HgSnAs [C2] by r2SCAN meta-GGA → mean distance between the mercury site and the 4 closest atoms 2.804 Å
Ag2CO3 [P21/m], +2% uniaxial strain along [001] by GGA-PBEsol (remark: doubtful: it relaxed to a cell whose proportions differ from the given one's by over 8%) → cell volume per atom 12 Å^3/atom [experiment: unstrained Ag2CO3 (P21/m): volume = 12.57 Å³/atom (diffraction)]
6H-Ba4Ta2O9 [P6_3/m], +2.4% [1-100] uniaxial strain by r2SCAN meta-GGA → cell volume per atom 18 Å^3/atom [experiment: unstrained Ba4Ta2O9 (P63/m): volume = 17.83 Å³/atom (diffraction)]
LaGa3 [I4/mmm] by GGA-PBEsol → average DOS within approximately ±0.4 eV of the Fermi level 0.570 states/eV per atom
MgMnSi [P4/nmm], -1.2% [001] uniaxial strain by rVV10 → elastic strain energy 0.998 meV atom⁻¹, uniaxial stress (tension positive) -1.747 GPa
As2Ga2S3Te3 [R3m], (0001) plane strained biaxially by -1% by rev-vdW-DF2 → cell volume per atom 23 Å^3/atom
TiNbN [P4/nmm], using the ZrNbN cell parameters by HSE06 hybrid DFT → calculated E_gap 0.0 eV
Hg3SSe2 [P3m1], -2% [0001] uniaxial strain by CAM-B3LYP → calculated E_gap 2.3 eV
NaBaVF6 [P312] by DFT-LDA (remark: without LO-TO splitting) → highest-frequency Γ mode without LO–TO splitting 553 1/cm
MgIrRhAl [F-43m], (001) plane strained biaxially by +1% by r2SCAN meta-GGA → calculated E_gap 0.0 eV
LiGeP [P6_3mc] by PET-MAD-S 1.6 (machine-learned potential) → ΔE_f -0.4 eV atom⁻¹
Zn3Sb2 [C2/m] by DFT-LDA → average DOS within approximately ±0.2 eV of the Fermi level 0.033 states/eV per atom